| Compound | Symmetry | experiment | Functional | Remark | Result |
|---|---|---|---|---|---|
| Rb2OsNbO6 | R-3m | - | DFT (r2SCAN) | - | largest atomic moment 1.23 μB; magnetisation 0.00 T; lead of parallel spins over the best other order -131 meV per magnetic atom |
| Cr₅NaS₈ | P2/m | - | DFT (r2SCAN) | - | largest atomic moment 2.75 μB; magnetisation 0.41 T; lead of parallel spins over the best other order -12.9 meV per magnetic atom |
| TcCr₂NiO₆ | R3 | - | r2SCAN+U | - | largest atomic moment 2.44 μB; magnetisation 0.00 T; lead of parallel spins over the best other order -81 meV per magnetic atom |
| Li2VO3 | P-1 | - | r2SCAN+U | - | largest atomic moment 0.77 μB; magnetisation 0.00 T; lead of parallel spins over the best other order -6 meV per magnetic atom |
| bismuth iron chromium oxide | R3 | - | r2SCAN+U | - | largest atomic moment 3.93 μB; magnetisation 0.19 T; lead of parallel spins over the best other order -29.3 meV per magnetic atom |
| strontium ferrate(IV) | R3̄m | SrFeO3 (Pm-3m): saturation moment per atom 0.7 μB (in a saturating field, 4 K, pulsed-field magnetization along [111]); SrFeO3 (cubic perovskite, Pm-3m): ordered moment 2.7 μB (for Fe, 77 K, stoichiometric, helical order) | DFT (r2SCAN) | - | largest atomic moment 3.51 μB; magnetisation 0.61 T; size of the spin polarisation at Fermi level 100 %; lead of parallel spins over the best other order 13 meV per magnetic atom |
| Co₅Ti₄Si₂As₂ | Cmm2 | - | DFT (r2SCAN) | - | largest atomic moment 1.24 μB; magnetisation 0.09 T; size of the spin polarisation at Fermi level 15 %; lead of parallel spins over the best other order 20 meV per magnetic atom |
| Fe₄KS₅ | C2/m | - | DFT (r2SCAN) | - | largest atomic moment 3.11 μB; magnetisation 0.00 T; lead of parallel spins over the best other order -370 meV per magnetic atom |
| Fe₂CoS₆ | P2₁ | - | r2SCAN+rVV10 | - | largest atomic moment 0.97 μB; lead of parallel spins over the best other order 8.3 meV per magnetic atom |
| VCr4GaSi2 | I4/mcm | - | DFT (r2SCAN) | - | largest atomic moment 2.64 μB; magnetisation 0.00 T; size of the spin polarisation at Fermi level 0.0 %; lead of parallel spins over the best other order -206 meV per magnetic atom |
| VLi₂OF₄ | Cmcm | - | r2SCAN+U | the magnetic order is undecided | largest atomic moment 0.80 μB; magnetisation 0.13 T; lead of parallel spins over the best other order 0.0 meV per magnetic atom |
| VCs₃F₆ | I4/m | - | r2SCAN+rVV10 | - | largest atomic moment 1.52 μB; magnetisation 0.11 T; lead of parallel spins over the best other order 0.0 meV per magnetic atom |
| chromium selenide bromide | I4₁md | - | DFT (PBE) | - | largest atomic moment 2.88 μB; magnetisation 0.49 T; lead of parallel spins over the best other order 37 meV per magnetic atom |
| Mn₂YLiS₄ | P2/m | - | DFT (r2SCAN) | - | largest atomic moment 4.39 μB; magnetisation 0.00 T; lead of parallel spins over the best other order -15.9 meV per magnetic atom |
| MnSO4 | Pmn21 | MnSO4 (Cmcm): ordered moment 4.8 μB (for Mn, 4.2 K, neutron powder diffraction) | hybrid DFT (HSE06) | - | largest atomic moment 4.29 μB; magnetisation 0.00 T; lead of parallel spins over the best other order -10 meV per magnetic atom |
| CrTi2VO8 | Cmmm | - | DFT (r2SCAN) | - | largest atomic moment 2.32 μB; magnetisation 0.00 T; lead of parallel spins over the best other order -3 meV per magnetic atom |
| IrLi₆RbO₆ | R3̄m | - | DFT (r2SCAN) | the magnetic order is undecided | largest atomic moment 0.90 μB; magnetisation 0.17 T; lead of parallel spins over the best other order 1 meV per magnetic atom |
| CoMnB | Amm2 | - | DFT (r2SCAN) | - | largest atomic moment 3.37 μB; magnetisation 1.83 T; size of the spin polarisation at Fermi level 0.0 %; lead of parallel spins over the best other order 21.4 meV per magnetic atom |
| Ga₄EuSrH₄ | P3̄m1 | - | DFT (r2SCAN) | - | largest atomic moment 6.70 μB; magnetisation 0.53 T; size of the spin polarisation at Fermi level 47 %; lead of parallel spins over the best other order 1 meV per magnetic atom |
| RuCs₂Cl₇ | Fm3̄m | - | r2SCAN+rVV10 | the magnetic order is undecided | largest atomic moment 1.83 μB; magnetisation 0.12 T; size of the spin polarisation at Fermi level 97 %; lead of parallel spins over the best other order 2.3 meV per magnetic atom |
| V₂AlLiO₄ | P2/m | - | r2SCAN+U | - | largest atomic moment 2.18 μB |
| CrCm₆O₁₂ | R3̄ | - | DFT (r2SCAN) | - | largest atomic moment 6.09 μB; magnetisation 1.83 T; size of the spin polarisation at Fermi level 100 %; lead of parallel spins over the best other order 16 meV per magnetic atom |
| RhNiF₇ | P1̄ | - | r2SCAN+U | - | largest atomic moment 1.65 μB; magnetisation 0.00 T; lead of parallel spins over the best other order -9.1 meV per magnetic atom |
| Nb₃LaO₆ | Immm | - | r2SCAN+D4 | - | largest atomic moment 0.26 μB; magnetisation 0.09 T; size of the spin polarisation at Fermi level 84 %; lead of parallel spins over the best other order 15.8 meV per magnetic atom |
| MnScZrF9 | P3m1 | - | DFT (PBEsol) | - | largest atomic moment 4.10 μB; magnetisation 0.00 T; lead of parallel spins over the best other order -1 meV per magnetic atom |
| FeNa₂Se₂ | Ibam | - | r2SCAN+rVV10 | - | largest atomic moment 3.32 μB; magnetisation 0.00 T; lead of parallel spins over the best other order -13 meV per magnetic atom |
| AlMnSb₂O₆ | P1̄ | - | r2SCAN+rVV10 | - | largest atomic moment 3.20 μB; magnetisation 0.00 T; lead of parallel spins over the best other order -25.9 meV per magnetic atom |
| manganese orthotitanate | I4̄2d | Mn2TiO4 (inverse spinel, Fd-3m): saturation moment per atom 0.071 μB (0 K); Mn2TiO4 (α, P4122): ordered moment 4.8 μB (for Mn, Mn II and Mn III sites, neutron diffraction) | r2SCAN+U | - | largest atomic moment 4.03 μB; magnetisation 0.00 T; lead of parallel spins over the best other order -64 meV per magnetic atom |
| WMnSr₂O₆ | P2₁/c | ordered moment 4.54 μB (for Mn, 2.4 K, neutron powder diffraction) | r2SCAN+U+rVV10 | - | largest atomic moment 4.18 μB; magnetisation 0.00 T; lead of parallel spins over the best other order -10 meV per magnetic atom |
| Co₃Y₃Sb₄ | Fdd2 | - | DFT (r2SCAN) | - | largest atomic moment 1.50 μB; magnetisation 0.00 T; size of the spin polarisation at Fermi level 0.0 %; lead of parallel spins over the best other order -55 meV per magnetic atom |
| CoMnTe2 | Pccm | - | r2SCAN+rVV10 | - | largest atomic moment 4.04 μB; magnetisation 0.00 T |
| GaRhMnV | I4̄m2 | - | DFT (r2SCAN) | - | largest atomic moment 3.33 μB; magnetisation 0.34 T; size of the spin polarisation at Fermi level 43 % |